Computed values

| compound | space group | theory | remark | bulk modulus K [GPa] | measured |
|---|---|---|---|---|---|
| Zr2Pt2SiGe3 | Pmm2 | MACE-MPA-0 (machine-learned potential) | - | 130 | - |
| nickel tin lead sulfide (Ni3SnPbS2) | R-3m | PBE | - | 61 | - |
| GdKOSe | R3m | SevenNet-l3i5 (machine-learned potential) | - | 44 | - |
| Ge4Mg3O12Zn | C2 | MACE-MPA-0 (machine-learned potential) | - | 115 | - |
| tin lead sulfide (SnPb3S4) | Pm-3m | PBEsol | - | 60 | - |
| Ni3PtPd2Au2 | Fmm2 | MACE-MPA-0 (machine-learned potential) | - | 157 | - |
| scandium tantalum niobium oxide (Sc2TaNbO8) | C2 | MACE-MPA-0 (machine-learned potential) | - | 145 | - |
| rock-salt ScN | Fm-3m | PBEsol | - | 214 | bulk modulus = 221 GPa (powder, synchrotron XRD in a diamond anvil cell to 53.9 GPa) |
| O8SiSn3 | P2 | PBEsol | - | 209 | - |
| magnesium cadmium zinc oxide (MgCd2Zn3O6) | P3m1 | MACE-MPA-0 (machine-learned potential) | - | 104 | - |
| Al4AsP3 | Cm | GFN1-xTB (tight binding) | - | 69 | - |
| scandium aluminum gallium oxide (Sc2AlGaO6) | R3 | MACE-MPA-0 (machine-learned potential) | - | 175 | - |
| Na2TaNbO6 | R3 | PBE | - | 78 | - |
| Cd3Hg3S3Se2Te | P31m | Stillinger-Weber (force field) | - | 57 | - |
| lithium iron fluoride (LiFeF4) | Cmmm | PBE | not the ground state | 53 | - |
| Cu4OS | P-43m | PBE | - | 86 | - |